SbSeI (Pnma, orthorhombic) was studied in HSE06, corrected for spin-orbit coupling, where its calculated Eg equals 1.85 eV. In experiments on it, the band gap is 1.61 eV (SbSI type).

Within optB86b-vdW, In2Li2GeS6 (Cc, monoclinic) is found to have a ΔHf of -0.81 eV/atom.

OsO4 (C2/c) was studied in rVV10, where its ΔHf equals -1.12 eV/atom. When OsO4 (C2/c) is measured, the formation enthalpy is -394.1 kJ/mol, or -0.8169 eV/atom (yellow, 298 K).

Within LAK, CeS (Fm-3m, cubic) is found to have a spin moment per Ce atom of 1.08 μ_B. As measured, CeS (Fm-3m) has an ordered moment of 0.57 μB (for Ce).

CeCoIn5 (P4/mmm) was studied in r²SCAN, where its shear modulus (isotropic average) equals 40.7 GPa, its polycrystalline Young's modulus E equals 101 GPa, its polycrystalline Poisson's ratio ν equals 0.243, its C11 equals 120 GPa, its C12 equals 27.0 GPa and its C13 equals 42.7 GPa.

YbTe (Fm-3m, cubic) (lattice parameters and atomic positions from r2SCAN+rVV10) was studied in HSE06 with spin-orbit coupling, where its calculated Eg equals 0.61 eV. Measurements on it find a band gap of 1.75 eV (upper end of a quoted experimental range).

Within PBEsol, scheelite-type BaMoO4 (I41/a) (remark: without LO-TO splitting) is found to have a top zone-centre optical mode of 892 cm⁻¹. Measurements on it find a highest zone-centre phonon of 892 cm⁻¹ (spontaneous Raman).

NaBrO3 (P2_13, cubic) was studied in SCAN, where its lattice constant a equals 6.623 Å. As measured, it has a = 6.72 Å (G0_1 (NaClO3 type), diffraction).

Within r²SCAN, beta-MoMgO4 is found to have a lattice constant a of 10.302 Å, a lattice constant b of 9.285 Å, a unit-cell parameter c of 7.049 Å and a unit-cell angle β of 107.15 degrees.

alpha-Rh2O3 was studied in PBE, where its lattice constant a equals 5.175 Å and its unit-cell parameter c equals 14.023 Å. When it is measured, a = 5.11, c = 13.83 Å (D5_1 type (corundum)).

double perovskite EuBa2SbO6 was studied in PBE0, where its high-frequency dielectric constant equals 3.87.

NaAsS2 (P2_1/c, monoclinic) was studied in PBE, where its ΔHf equals -0.61 eV/atom.